crystal; symmetry; system; method; remark; result; observed
AgLiCdSiSe4; I-4, no. 82; -; DFT-r2SCAN; -; formation energy from the elements -0.7 eV per atom; -
Pd5AgSi; P4/mmm, no. 123; silver-site cadmium, sublattice concentration 1/4; DFT-HSE06; -; mean density of states in a window of roughly ±0.4 eV centred on E_F 0.276 states/eV per atom; -
MgSc5Se6; C2/m, no. 12; -; HISS; -; mean density of states in a window of roughly ±0.4 eV centred on E_F 0.412 states/eV per atom; -
cubic CaF2; -; calcium-site ruthenium, sublattice concentration 1/8; DFT-PBEsol; doubtful: the cell's symmetry or starting geometry may have kept it from a lower structure; energy of substitution 10.1 eV; -
GaAl2PAs2; Immm; (001) surface, 5.7 Å film; DFT-PBEsol; -; WF 4.8 eV; -
CaAg2Ga2; P4/nmm, no. 129; (1 0 0) face, film thickness 8.6 Å; DFT-HSE06; doubtful; mean density of states in a window of roughly ±0.2 eV centred on E_F 0.423 states/eV per atom; -
LaBi2Sn3O6Br3; Cm; -; DFT-HSE06; -; calculated energy band gap 2.5 eV; -
MnFeCu2Te4; P-42m; -; DFT-PBEsol; not the ground state; formation energy from the elements 0.0 eV per atom; -
Mg2Hg2ZnS5; Cm, no. 8; neutral missing sulfur atom (next to 1 Hg, 1 Mg and 2 Zn), 30-site supercell, all Δμ = 0 relative to the elemental phases; SCAN+rVV10; -; energy of formation 2.4 eV; -
Ag3BrI2; Imm2; (010) surface, 6.7 Å film; HSEsol; -; electron affinity χ 3.5 eV; -
Bi5AsSb2Se4Te8; Pm, no. 6; -; DFT (LDA); -; calculated energy band gap 0.3 eV; -
Au2Cu4Sn3Bi3; P3m1, no. 156; neutral boron interstitial defect, 36-site supercell, all Δμ = 0 relative to the elemental phases; DFT-PBEsol; doubtful; energy of formation 2.3 eV; -
ScPd2In7; I4/mmm, no. 139; -; DFT-HSE06; -; mean density of states in a window of roughly ±0.2 eV centred on E_F 0.267 states/eV per atom; -
L10 AuCu; P4/mmm, no. 123; -; DFT-PBEsol; -; volume 14 A^3/atom; volume 14.39 Å³/atom (diffraction)
MnAl; Pm-3m; -; PBEsol+DMFT; -; "largest long-lived d-shell local moment in the paramagnetic state 2.485 Bohr magnetons; instantaneous d-shell moment (maximum over sites) 2.914 Bohr magnetons"; -
Hf3N4; C2/m, no. 12; (0 0 1) face, film thickness 5.4 Å; DFT-HSE06; -; IP 5.5 eV; -